## rubidium palladium sulfide Rb<sub>2</sub>Pd<sub>3</sub>S<sub>4</sub> in Fmmm, no. 69
hybrid DFT (HSE06) results
calculated E<sub>g</sub>^dir: 2.33 eV
calculated E<sub>g</sub>^SOC: 2.20 eV

## Mg<sub>3</sub>Se<sub>2</sub>S(010) slab in Cmc2<sub>1</sub>, no. 36
r2SCAN+rVV10 results
surface energy σ: 0.63 J/m2

## TiGe2 in Cmcm
DFT (PBEsol) results
heat of formation: -0.50 eV atom⁻¹

## CsLuSc<sub>2</sub>Zr<sub>2</sub>N<sub>6</sub> in P-3m1, no. 164
DFT (r2SCAN) results
shear modulus: 97 GPa
Young's modulus E: 243 GPa

## Zr<sub>4</sub>AsN<sub>3</sub> in P6<sub>3</sub>/mmc, no. 194
DFT (r2SCAN) results
bulk elastic modulus: 216 GPa

## Cs<sub>7</sub>K<sub>2</sub>Ag<sub>3</sub>As<sub>2</sub>I<sub>6</sub> in R-3m, no. 166, neutral I vacancy, I-rich
r2SCAN+rVV10 results
defect formation energy: 3.76 eV

## ZrGeO<sub>4</sub> in I4<sub>1</sub>/a, no. 88, neutral Ge vacancy, Ge-rich
DFT (r2SCAN) results
defect formation energy: 9.99 eV

## SrCN<sub>2</sub>(112) slab in I4/mcm, no. 140
DFT (r2SCAN) results
surface energy σ: 0.62 J/m2

## lanthanum aluminum bromide La<sub>3</sub>AlBr<sub>3</sub> in I4<sub>1</sub>32, no. 214, (110) face
DFT (r2SCAN) results
remark: on (110), with the saddle 0.14 eV below the gas
E<sub>a</sub>(H<sub>2</sub>(g) dissociative adsorption, r2SCAN): 0 eV

## As<sub>2</sub>O<sub>5</sub> in P4<sub>1</sub>2<sub>1</sub>2, no. 92
DFT (r2SCAN) results
atomic volume: 12.3 Å3/atom
expt.: As2O5 (P212121): volume 12.07 Å³/atom (diffraction)

## gallium chromium selenide GaCrSe<sub>3</sub> in R3m, no. 160
hybrid DFT (HSE06) results
calculated VBM–CBM gap: 1.51 eV

## D019 Fe<sub>3</sub>Sn
DFT (r2SCAN) results
atomic volume: 14.2 Å3/atom
expt.: volume 13.98 Å³/atom (diffraction)

## Li<sub>6</sub>Bi<sub>8</sub>O<sub>22</sub>(O<sub>2</sub>) in P-1, no. 2
r2SCAN+rVV10 results
shear modulus: 34 GPa
Young's modulus E: 88 GPa

## iron vanadium oxide FeVO<sub>4</sub> in Cmcm, no. 63
r2SCAN+U results
heat of formation: -2.07 eV atom⁻¹
expt.: FeVO4 (P-1): formation enthalpy -277.72 kcal/mol, or -2.0072 eV/atom (298 K)

## NaLi<sub>3</sub>TiTeSe<sub>3</sub> in Pnma, no. 62
r2SCAN+rVV10 results
atomic volume: 24.9 Å3/atom

## LiCdZn7GaSe2S8 in P21
DFT (r2SCAN) results
calculated E<sub>g</sub>^dir: 1.79 eV

## Hf<sub>2</sub>Ta<sub>2</sub>Cu<sub>2</sub>Ge<sub>2</sub>Si<sub>4</sub>SeS in P4/nmm, no. 129
DFT (r2SCAN) results
atomic volume: 15.8 Å3/atom

## Li2WSiN4 in I-42m
r2SCAN+rVV10 results
heat of formation: -0.89 eV atom⁻¹

## Sr<sub>3</sub>NiCu<sub>2</sub> intermetallic in Pnma, no. 62
DFT (r2SCAN) results
atomic volume: 27.3 Å3/atom

## titanium vanadium carbide Ti<sub>5</sub>V<sub>4</sub>C<sub>6</sub> in C2/m, no. 12, non-spin-polarized
DFT (r2SCAN) results
calculated VBM–CBM gap: 0.00 eV

## Nb<sub>4</sub>CoGa intermetallic in P4/mcc, no. 124
DFT (r2SCAN) results
calculated VBM–CBM gap: 0.00 eV

## hafnium tin nitride HfSnN<sub>2</sub> in R3m, no. 160
DFT (r2SCAN) results
net magnetization: 0.00 μ_B/atom

## Co<sub>3</sub>Pt intermetallic in Amm2, no. 38
DFT (r2SCAN) results
net magnetization: 1.50 μ_B/atom

## ScRh<sub>2</sub>Ga intermetallic in Fm-3m, no. 225, neutral Ga vacancy
DFT (r2SCAN) results
change in net magnetic moment per vacancy: 0.00 μ_B

## K2La2Se3 in R-3m
r2SCAN+rVV10 results
atomic volume: 35.9 Å3/atom

## tantalum sulfide Ta<sub>3</sub>S in P4/nmm, no. 129
r2SCAN+rVV10 results
atomic volume: 17.2 Å3/atom

## W<sub>7</sub>Sb<sub>8</sub>Se<sub>14</sub> in P3, no. 143
r2SCAN+D4 results
ρ<sub>calc</sub>: 7.12 g/cc
decomposition energy ΔE<sub>d</sub> (compound minus competing phases): 58 meV per atom

## Zn<sub>5</sub>S<sub>3</sub>F<sub>4</sub> in P2<sub>1</sub>2<sub>1</sub>2, no. 18
r2SCAN+rVV10 results
atomic volume: 15.1 Å3/atom

## NaHf2TaN4 in R-3m, (0001) surface
DFT (r2SCAN) results
work function: 2.34 eV

## cerium yttrium uranium oxide Ce<sub>2</sub>Y<sub>2</sub>UO<sub>10</sub> in R-3m, no. 166, element: O
DFT (r2SCAN) results
O vacancy formation energy E<sub>vac</sub> at the surface: 2.73 eV

## KSb(PO<sub>4</sub>)<sub>2</sub> in R-3, no. 148
DFT (r2SCAN) results
shear modulus: 29 GPa
Young's modulus E: 66 GPa

## Sr2CaWO6 in P21/c, (001) surface, against: GaN
DFT (r2SCAN) results
remark: from the mean of two faces 1.3 eV apart; about 1.7 eV more on a face of like energy
semilocal ionization energy: 5.44 eV
electron affinity χ from a semilocal functional: 1.79 eV